| crystal | symmetry | system | theory | remark | result | experimental value |
|---|---|---|---|---|---|---|
| Pd3Si2 | No. 166 | +1.2% biaxial strain in the (0001) plane | DFT-LDA | - | density of states within about 0.2 eV of the Fermi level 0.495 states/eV per atom | - |
| rock salt GaTe | - | -3% uniaxial strain along [111] | rMS-RPBEl | - | calculated band gap 0.00 eV | unstrained GaTe (monoclinic layered, C2/m): band gap 1.66 eV (photoluminescence) |
| Eu2BiSb2 | No. 71 | - | HSE | - | magnetic moment 2.80 μB/atom | - |
| Cu3Si | No. 221 | on the lattice of Cu3Ge | PET-MAD-S 1.6 (machine-learned potential) | without LO-TO splitting | highest zone-center phonon 250 cm-1 | - |
| N2Te3O2 | No. 15 | - | rVV10 | without LO-TO splitting | highest zone-center phonon 754 cm-1 | - |
| Pb3Zn2HgTe6 | No. 12 | on the lattice of Pb3Sn2HgTe6 | MACE-MPA-0 (machine-learned potential) | without LO-TO splitting | highest zone-center phonon 174 cm-1 | - |
| SrAu2 | Fd-3m | - | r²SCAN | - | density of states within about 0.2 eV of the Fermi level 0.624 states/eV per atom | - |
| Ta2TiIr | No. 225 | - | HSE | - | formation energy -0.40 eV/atom | - |
| 1T-ZrTe2 | No. 164 | +4.5% uniaxial strain along [1-100] | HSE06+D3(BJ) | - | lowest optical phonon at the zone centre (negative if imaginary) 108.5 cm⁻¹ | - |
| wurtzite ZnS | - | +4.5% shear strain between [0001] and [11-20] | DD-PBE0 | - | calculated band gap 3.40 eV | unstrained ZnS (P63mc): band gap 3.87 eV |
| rhombohedral BiFeO3 | R3c | - | r²SCAN | without LO-TO splitting | highest zone-center phonon 630 cm-1 | highest zone-centre phonon 598.84 cm⁻¹ (R3c, E mode, highest Raman-active mode) |
| Al5InAs6 | No. 162 | -3% uniaxial strain along [1-100], other dimensions held | SCAN | - | calculated band gap 0.00 eV | - |
| Ca6Se5 | C2/m | - | r²SCAN | doubtful | hole mass (harmonic mean over directions) 1.730 m_e | - |
| PtNiSi | No. 216 | - | r²SCAN | - | volume 13.9 Å³/atom | - |
| Cr2Pt4NiPd | No. 139 | - | r²SCAN | - | formation energy -0.27 eV/atom | - |
| post-perovskite CaPtO3 | - | - | SevenNet-l3i5 (machine-learned potential) | - | formation energy -1.58 eV/atom | - |
| antiperovskite Ti3AlC | - | - | r²SCAN | - | density of states within about 0.4 eV of the Fermi level 0.638 states/eV per atom | - |
| BaZnInSn | No. 160 | - | PET-OMat-S (machine-learned potential) | - | volume 31.0 Å³/atom | - |
| BeZnSeTe | No. 160 | +1.5% uniaxial strain along [1-100] | r²SCAN | - | energy relative to the unstrained cell 1.458 meV/atom; uniaxial stress, positive in tension 1.411 GPa | - |
| CaAgSCl | No. 166 | - | TM | doubtful: it includes the strain energy of another functional's geometry | formation energy -1.51 eV/atom | - |
| Ti3Sn | Pm-3n | - | GGA-PBEsol | - | formation energy -0.35 eV/atom | - |
| beta-SrBr2 | - | - | HSE06+D3 | - | density 4.102 g/cm³; mean distance to the nearest neighbour 3.192 Å; lattice constant a 7.372 Å; mean distance from the Br site to its 3 nearest neighbours 3.192 Å | SrBr2 (tetragonal, P4/n): density 4.216 g/cm³ (298 K) |
| ordered Cd0.25Zn0.75Se0.5Te0.5 | No. 160 | - | N12 | - | volume 26.8 Å³/atom | - |
| Ga3AlNSbAs2 | No. 6 | - | PET-MAD-S 1.6 (machine-learned potential) | - | formation energy -0.28 eV/atom | - |